How well do first-principles methods describe WO3N2H4 (P3221)?

### Volume
| source | value | notes |
|---|---|---|
| r2SCAN+U+rVV10 | 8.77 Å³/atom | calculated |
| r2SCAN+rVV10 | 8.78 Å³/atom | calculated |
| lab | 8.96 Å³/atom | 100 K, diffraction |